Computed values

We ran r²SCAN on the (110) surface of TaRuFeAl (F-43m) (8.5 Å film) and found that its highest spin moment of any atom is 2.475 μB.
We ran HSE06 on bismuth cobaltite (100) (Pnma) (10.9 Å film) and found that its nearest-neighbor distance averaged over all atoms is 1.961 angstrom, its film thickness measured between the outermost atomic centers is 10.03 angstrom and its shortest interatomic distance is 1.790 angstrom.
When the As_S defect (site 1 of 3) in La3MnGaS7 (P63) (1 in 14) is calculated with SevenNet-0 (machine-learned potential) (remark: not the ground state), the substitution energy E_sub is 2.42 eV.
We ran PET-OMAD-S (machine-learned potential) on ordered Si0.5Ge0.5 (Pmma) and found that its V/N is 21.3 Å³ per atom.
When the Se_As defect in SrAuAs (P63/mmc) (1 in 8) is calculated with HSE06, the theoretical energy of the lowest unoccupied state relative to the highest occupied state is 0.000 eV.
We ran r2SCAN+SOC on Sc2Ga3AlN6 (C2/m) (remark: doubtful) and found that its hole conductivity effective mass (directional harmonic mean) is 1.040 m0.
When Mg4HgPbSe4Te2 (Cm) is calculated with r²SCAN, the Debye temperature (elastic) is 165.1 K.
We ran optB86b-vdW on the neutral V_Ti defect (site 1 of 3) in Ti3SiO8 (Pm) (24-atom cell, from the pure elements) (remark: doubtful: it includes the strain energy of another functional's geometry) and found that its formation enthalpy is 14.50 eV.
We ran GGA-PBEsol on the (010) surface of Pb4SnSe4Te (Cm) (8.7 Å film) and found that its theoretical Eg^dir is 0.807 eV. Measurements on bulk Pb4SnSe4Te (alloy, Fm-3m) find a band gap of 0.14 eV (300 K, handbook value).
We ran r2SCAN+SOC on In substituting for Pt in Pt2Al3 (P-3m1) (8.33% In) and found that its N(E) within ~0.4 eV of EF is 0.171 states/eV per atom.
When a vanadium substitutional on iron in Heusler MnFe2Si (1 in 16) is calculated with GGA-PBEsol (remark: doubtful), the N(E) within ~0.4 eV of EF is 0.796 states/eV per atom, the spin polarization near EF is 73.61 %, the total spin moment ms of the cell is 21.04 μB and the highest spin moment of any atom is 2.381 μB.
When CsGdS2 (R-3m) is calculated with HSE06, the theoretical maximum gap around the Fermi energy is 2.749 eV, the theoretical energy of the lowest unoccupied state relative to the highest occupied state is 2.749 eV and the highest spin moment of any atom is 7.015 μB.
We ran HSEsol on the (10-10) surface of Ti3Pd3Ge2Si (P-62m) (22.6 Å film) and found that its theoretical electronic band gap is 0.00 eV.
We ran HSE06 on NaPbIrH6 (F-43m) and found that its theoretical electronic band gap is 2.95 eV.
We ran r²SCAN on ScGa2F9 (P-3m1) (remark: doubtful: two programs disagree under PBEsol) and found that its bulk elastic modulus is 117 GPa.
When the (010) surface of Ta4CN (C2/m) (6.2 Å film) is calculated with r²SCAN, the surface energy σ is 3.40 J/m^2.
When the Pb_Sn defect in CZTS (Pmn21) (1 in 4) is calculated with r2SCAN+rVV10 (remark: doubtful: it includes the strain energy of another functional's geometry), the substitution energy E_sub is 0.90 eV.
When the (101) surface of epsilon-Ti2N (P42/mnm) (10.2 Å film) is calculated with N12, the vacuum work function is 2.68 eV.
We ran GGA-PBEsol on the Sb_Se defect (site 2 of 2) in Cd2Hg3S3Se2 (Imm2) (1 in 6) (remark: doubtful) and found that its substitution energy E_sub is 1.79 eV.
When the Si_Ge defect (site 3 of 3) in Ca5Ge3O11 (P-1) (1 in 6) is calculated with DD-r2SCANH, the theoretical maximum gap around the Fermi energy is 6.998 eV and the theoretical energy of the lowest unoccupied state relative to the highest occupied state is 6.998 eV.
When the neutral Cu_i defect in Au2AgCuIn2 (P-4m2) (24-atom cell, from the pure elements) is calculated with GGA-PBEsol (remark: doubtful), the formation enthalpy is -0.30 eV.
When AlGaP2Te4Se4 (P1) is calculated with r²SCAN, the electron effective mass m* is 0.62 m0.
We ran DD-RSH-CAM on Cd2Zn2S3Se (Fmm2) and found that its theoretical maximum gap around the Fermi energy is 2.768 eV and its theoretical energy of the lowest unoccupied state relative to the highest occupied state is 2.768 eV.
We ran r²SCAN on the neutral V_Y defect in Y2TiNbGe2 (P-4m2) (24-atom cell, from the pure elements) and found that its formation enthalpy is 3.40 eV.
When PbBiO2F (100) (P21/m) (12.3 Å film) is calculated with rVV10 (remark: doubtful: it includes the strain energy of another functional's geometry), the surface energy σ is 0.53 J/m^2.
We ran HSE06 on LiTl2TiCl6 (10-10) (R-3) (4.0 Å film) and found that its electron affinity χ is 3.03 eV.
When Al4Hf2ZrC6 (R3m) is calculated with r²SCAN, the N(E) within ~0.4 eV of EF is 0.119 states/eV per atom.
We ran r²SCAN on Ti4Hf3C3N4 (I4mm) and found that its lattice constant a is 3.140 angstrom and its unit-cell parameter c is 30.78 angstrom.
We ran r2SCAN+SOC on the Cu_Ir defect (site 1 of 3) in Ir3PtGe4 (Pm) (1 in 12) (remark: doubtful: it includes the strain energy of another functional's geometry) and found that its substitution energy E_sub is 0.31 eV.
When Sc3Ru2IrAl3 (P-62m) is calculated with HSE06, the N(E) within ~0.4 eV of EF is 0.519 states/eV per atom.
We ran GGA-PBEsol on Al substituting for Fe (site 2 of 2) in MnFe6Ga (P-6m2) (1 in 18) (remark: doubtful) and found that its lattice constant a is 5.014 angstrom, its unit-cell parameter c is 4.023 angstrom, its ⟨dNN⟩ (dopant site, 12-fold coordination) is 2.528 angstrom and its change in average atomic volume is 1.349 %.
We ran HSE06 on MgAg2Cu (100) (I4/mmm) (10.0 Å film) and found that its theoretical electronic band gap is 0.00 eV.